Simulation summary

Q: What does DFT (PBE) give for Pt3Mg3Ga2 [Pmm2]?
A: The volume is 16 Å³/atom.

Q: What does PBE+D3(BJ) give for AsClV [Amm2] (-1.6% uniaxial strain along [001])?
A: The lattice constant a is 13.27 Å, the lattice constant b is 3.136 Å, the lattice constant c is 5.066 Å, the density is 5.083 g/cm³, the mean distance to the nearest neighbour is 2.468 Å and the shortest distance from Cl to its first shell of neighbours is 2.365 Å.

Q: What does DFT (PBEsol) give for ordered Ba0.5Ca0.5Mg2As2 [P2/m]?
A: The electron effective mass is 0.34 m_e.

Task: estimate the MACE-MPA-0 (machine-learned potential) result for O6ScTi2Y [P2_1/c].
Answer: shear modulus (Hill average) 54.98 GPa, Young's modulus (Hill average) 145.5 GPa, Poisson's ratio (Hill average) 0.323, longitudinal speed of sound in a polycrystal 6.838 km/s, transverse speed of sound in a polycrystal 3.498 km/s and elastic Debye temperature 509.2 K

Q: What does optB88-vdW give for 1T-SSeTi?
A: The volume is 21 Å³/atom.

Q: What does DFT (PBEsol) give for ordered Cd0.5Zn0.5Te [R3m] (-4.5% biaxial strain in the (0001) plane, other dimensions held) (remark: doubtful)?
A: The energy relative to the unstrained cell is 46.05 meV/atom.

Q: What does r2SCAN meta-GGA give for Ge3Si7Sn4 [R3m] (+2% biaxial strain in the (10-10) plane)?
A: The density of states within about 0.4 eV of the Fermi level is 0.115 states/eV per atom.

Task: estimate the DFT (PBEsol) result for rock-salt scandium monophosphide.
Answer: volume 18 Å³/atom
Experiment gives it a volume of 18.74 Å³/atom (diffraction).

Q: What does revPBE give for InLi3 [Fm-3m]?
A: The lowest optical phonon at the zone centre (negative if imaginary) is 206.8 cm⁻¹.

Q: What does DFT-LDA give for S5SeSn3 [P3m1] (-0.75% biaxial strain in the (0001) plane)?
A: The volume is 22 Å³/atom.

Q: What does r2SCAN meta-GGA give for PdPtSi4Ti2 [Pm] (at 2.5 GPa)?
A: The lattice constant a is 4.705 Å, the lattice constant b is 3.752 Å, the lattice constant c is 6.568 Å, the density is 7.298 g/cm³, the mean distance to the nearest neighbour is 2.424 Å and the shortest distance from Pd to its first shell of neighbours is 2.415 Å.

Task: estimate the DFT (PBEsol) result for GaInN4ScY [P2/m] (+1.6% uniaxial strain along [100]).
Answer: longest distance from In to its first shell of neighbours 2.437 Å and mean transverse strain -0.317 %